First-principles data

La2PBr2 (P-3m1) by r2SCAN+rVV10 → La 5d contribution to N(E_F) in states per eV per La atom 0.65, La 4f contribution to N(E_F) in states per eV per La atom 0.091, P 3p contribution to N(E_F) in states per eV per P atom 0.046, Br 4p contribution to N(E_F) in states per eV per Br atom 0.040
Zn6GaAl12 (R-3) by r2SCAN meta-GGA → volume 15.6 Å3/atom
Mn2Hf3Si4 (C2/m) by r2SCAN meta-GGA → C46 6.8 GPa
Ca(BC4N4)2·3H2O (P-1) by r2SCAN+rVV10 → E_hull 431 meV/atom, cohesive energy (E_coh) 5.25 eV atom⁻¹, calculated density 1.42 g/cc
CuPtRhFe (F-43m) by r2SCAN meta-GGA → real relative permittivity (n² − k²) at 633 nm -3.2, imaginary relative permittivity (2nk) at 633 nm 36
Y6Sb5S (C2/m) by r2SCAN+rVV10 (remark: metallic, and in good metals electrons carry most of the heat) → K/G 1.57, longitudinal sound velocity 4.71 km s⁻¹, transverse elastic wave velocity v_t 2.77 km s⁻¹, mean sound speed 3.07 km s⁻¹, Debye temperature 300 K, minimum lattice thermal conductivity κ_min 0.62 W m⁻¹ K⁻¹
AuPd7Sb2 (I4/mmm) by r2SCAN meta-GGA → mean Bader charge on palladium atoms -0.16 e, mean Bader charge on gold atoms -0.19 e, mean Bader charge on antimony atoms 0.66 e
Ti9InAl2 (P4/mmm) by r2SCAN meta-GGA → shortest Ti–Al distance 2.84 Å, shortest Ti–Ti distance 2.85 Å, shortest Ti–In distance 2.90 Å
C12H13NO3 (P21) by r2SCAN+rVV10 → 2p-projected electron count per C site in the occupied bands 2.7, occupied C 2p band center relative to the valence band maximum -4.47 eV, 1s-projected electron count per H site in the occupied bands 0.7, occupied H 1s band center relative to the valence band maximum -5.12 eV, 2p-projected electron count per O site in the occupied bands 4.6, occupied O 2p band center relative to the valence band maximum -3.12 eV
GeV4S8 (I-4m2) by r2SCAN meta-GGA → mean Ge Bader volume 14.0 Å3, mean V Bader volume 9.4 Å3, mean S Bader volume 22.9 Å3
Tm3ErLi4Te8 (R-3m) by r2SCAN+rVV10 (remark: 4f levels left out) → E_hull 3 meV/atom, calculated density 6.46 g/cc, formation energy per atom including spin-orbit coupling -1.491 eV atom⁻¹
Co9Te16 (P2/m) by r2SCAN meta-GGA → shortest Co–Te distance 2.53 Å
C22H24N2O18 (P-1) by r2SCAN+rVV10 → hole mass m_h at 20 degrees from [01−1] 26 m_0
In2Cu9Mg (R-3m) by r2SCAN meta-GGA → ρλ figure of merit along the worst transport axis 11.5 ×10⁻¹⁶ Ω m²
C10H10Cl2N2O2 (P2_1) by r2SCAN+rVV10 shifted to the HSE06 gap → photon energy at which the direct absorption coefficient reaches 1 μm⁻¹ 3.13 eV, computed onset–gap separation (E_onset − E_gap) 0.00 eV, photon energy at which the direct absorption coefficient reaches 10 μm⁻¹ 3.13 eV, direct absorption coefficient at 589 nm 0.00 per μm, ideal solar cell efficiency for a 0.5 μm thick absorber with direct absorption only 3.1 %
Tl5AtCl4 (C2/m) by r2SCAN+rVV10 shifted to the HSE06 gap → photon energy at which the direct absorption coefficient reaches 1 μm⁻¹ 2.80 eV, computed onset–gap separation (E_onset − E_gap) 0.09 eV, photon energy at which the direct absorption coefficient reaches 10 μm⁻¹ 3.49 eV, direct absorption coefficient at 589 nm 0.00 per μm, ideal solar cell efficiency for a 0.5 μm thick absorber with direct absorption only 6.8 %
NaBa2CuH6 (Fm-3m) by r2SCAN meta-GGA → E_hull 39 meV/atom, cohesive energy (E_coh) 2.73 eV atom⁻¹, calculated density 4.55 g/cc
NbNi2B2 (Cmc21) by r2SCAN meta-GGA → optical absorption per unit volume of a small spherical particle in water between 400 and 700 nm 14 μm²/μm³, optical absorption per unit volume of a small spherical particle in water between 700 and 1350 nm 4.3 μm²/μm³
Al13Ru4 (C2/m) by r2SCAN meta-GGA → formation energy per atom -0.57 eV atom⁻¹
Zn3Ni2Sc2 (C2/m) by r2SCAN meta-GGA → main component V_zz of the EFG tensor at Sc 1.34 ×10²¹ V/m², asymmetry parameter η of the Sc EFG tensor 0.04, modulus of the scandium nuclear quadrupole coupling e²Qq/h 7.11 MHz, highest ν_NQR(Sc) 1.52 MHz, main component V_zz of the EFG tensor at Ni 2.13 ×10²¹ V/m², asymmetry parameter η of the Ni EFG tensor 0.96
RuMnSc (Imma) by r2SCAN meta-GGA → unscreened plasma frequency 3.67 eV, Fermi-surface rms average of v_F 3.40 ×10⁵ m/s, electrical resistivity times electron MFP 13.7 ×10⁻¹⁶ Ω m², lowest free-carrier plasma energy 2.96 eV, maximum Drude plasma frequency 4.41 eV, ρ × λ (best axis) 9.57 ×10⁻¹⁶ Ω m²
AgSb2TeS3 (R-3m) by r2SCAN+rVV10 → imaginary dielectric function ε_2 (interband only) at 3 eV 15, imaginary dielectric function ε_2 (interband only) at 5 eV 8.9
ZnCuAs2O7 (P2_1/c) by r2SCAN+U → 3d-projected electron count per Cu site in the occupied bands 9.2, occupied Cu 3d band center relative to the valence band maximum -2.98 eV, 3d-projected electron count per Zn site in the occupied bands 9.9, occupied Zn 3d band center relative to the valence band maximum -3.88 eV, 4s-projected electron count per As site in the occupied bands 0.5, occupied As 4s band center relative to the valence band maximum -9.07 eV
HgSe (Pnma) by r2SCAN+rVV10 → volume 27.4 Å3/atom [experimental value: HgSe (F-43m): volume = 28.15 Å³/atom (diffraction)]